Simulation summary

Compound	Symmetry	Case	Functional	Remark	Result	expt.
V₆Ni₃Pt	#38	under 4 GPa pressure	PET-OMat-S (machine-learned potential)	-	volume 12.5 A^3/atom	-
CSi₅	#21	-	r2SCAN meta-GGA	-	volume 16.3 A^3/atom	-
RuAu₇	#225	at the lattice parameters of RuIr₇	LDA (VWN)	-	net magnetization 0.00 μB per atom	-
SnS2	R-3m	-2.4% uniaxial strain along [1-100]	LDA (VWN)	-	calculated E_g (direct) 1.160 eV	unstrained SnS2 (CdI2 type (C6), P-3m1): smallest direct gap 2.88 eV (direct transition, optical absorption)
MgAlInS₂Te₂	#5	-	mBJ	doubtful	effective mass of electrons 0.34 m_0	-
MnIr₃O₈	#166	uniaxial [112̄0] strain of -1%	DFT-LDA	-	near-Fermi-level density of states (DOS, window half-width ≈ 0.4 eV) 0.691 states/eV per atom; spin polarisation in the vicinity of the Fermi level 0.45 %; largest atomic spin magnetic moment 2.802 μ_B	-
chalcopyrite AgAlS₂	-	under 3 GPa pressure	r2SCAN meta-GGA	-	volume 20.4 A^3/atom	AgAlS2 (I-42d) at ambient pressure: volume 20.80 Å³/atom (diffraction)
C₁₄H₂₄Ge₂	#12	-	PET-MAD-S 1.6+D3(BJ) (machine-learned potential)	-	volume 9.8 A^3/atom	-